[DFT (PBEsol)] tetragonal lithium silver scandium telluride (LiAgSc2Te4) (I-4): cell volume per atom = 33 A^3/atom
[HSE06 hybrid DFT] orthorhombic Ga2InP2Sb (Imm2), -2.25% [010] uniaxial strain: calculated direct band gap = 0.914 eV, strain energy per atom = 4.356 meV atom⁻¹, stress along the uniaxial loading direction (positive for tension) = -2.533 GPa
[HSE06 hybrid DFT] tetragonal GaAlMn2LaC (P4mm): magnetic moment per atom = 1.0 μB/atom
[r2SCAN meta-GGA] orthorhombic niobium vanadium oxide (NbVO5) (Ama2), ε_biax = +1.2% in the (001) plane (remark: without LO-TO splitting): top zone-centre optical mode = 1050 1/cm
[DFT (PBEsol)] monoclinic potassium thallium indium iodide (K2TlInI4) (P2/m) (remark: doubtful): harmonic average of the effective mass of holes over crystal directions = 1.280 mₑ
[SevenNet-l3i5 (machine-learned potential)] orthorhombic intermetallic Mg4Al (Immm): ΔE_f = 0.0 eV/atom
[r2SCAN meta-GGA] orthorhombic intermetallic Cr2Fe (Cmcm) (remark: doubtful): magnetic moment per atom = 0.8 μB/atom
[DFT-LDA] cubic intermetallic Sr2Sn (Fm-3m) (remark: without LO-TO splitting): top zone-centre optical mode = 115 1/cm
[r2SCAN+D3(BJ)] monoclinic Cd3ZnO2S2 (C2): harmonic average of the effective mass of holes over crystal directions = 0.354 mₑ, ΔH_mix relative to Cd2OS (I-42d) and Zn2OS (I-42d) = -0.979 meV atom⁻¹
[r2SCAN meta-GGA] NiAs-type SnPt, ε_biax = -0.8% in the (11-20) plane: cell volume per atom = 20 A^3/atom; vs measured: unstrained SnPt (P63/mmc): volume = 19.91 Å³/atom (diffraction)
[PET-OMat-S (machine-learned potential)] tetragonal intermetallic TaRh2Cu (P4/mmm): Voigt–Reuss–Hill shear modulus = 108.7 GPa, polycrystalline Young's modulus (Hill) = 281.1 GPa, elastic constant C11 = 330.6 GPa, elastic constant C12 = 146.5 GPa, elastic constant C13 = 183.3 GPa, elastic constant C33 = 350.0 GPa
[DFT (PBEsol)] RbMoF6 (R-3): bulk elastic modulus = 11 GPa
[HSE06 hybrid DFT] Cu2CdSiS4 (Pmn21): cell volume per atom = 19 A^3/atom; vs measured: volume = 19.24 Å³/atom (diffraction)
[DFT (PBEsol)] triclinic SnIn5Sb3Te (P1), -2.4% [010] uniaxial strain: strain energy per atom = 2.892 meV atom⁻¹, stress along the uniaxial loading direction (positive for tension) = -1.121 GPa
[MACE-MPA-0 (machine-learned potential)] MgCd2HgSSe3 (Pm): v_t (polycrystal) = 1.661 km/s, θ_D from the mean sound velocity = 181.6 K
[PET-MAD-S 1.6 (machine-learned potential)] hexagonal intermetallic ZrRhPt (P6_3/mmc): bulk elastic modulus = 176 GPa